Calculated properties

## cadmium silicon phosphide (I-42d)
MS2 results
elastic stiffness c33: 112 GPa
elastic stiffness c44: 57.3 GPa
elastic stiffness c66: 54.9 GPa

## chalcopyrite silver gallium selenide (I-42d)
vdW-DF3-opt2 results
elastic stiffness c33: 64.1 GPa
elastic stiffness c44: 16.4 GPa
elastic stiffness c66: 25.2 GPa
measured: C33 = 70.7 GPa (inelastic neutron scattering), C44 = 21.2 GPa (inelastic neutron scattering), C66 = 24.7 GPa (inelastic neutron scattering)

## skutterudite iridium triarsenide
PBE+D3 results
elastic stiffness c33: 271 GPa
elastic stiffness c44: 83.4 GPa
elastic stiffness c66: 83.4 GPa

## barium manganese fluoride (Cmc2_1)
r2SCAN results
elastic stiffness c33: 68.7 GPa
elastic stiffness c44: 20.7 GPa
elastic stiffness c66: 23.4 GPa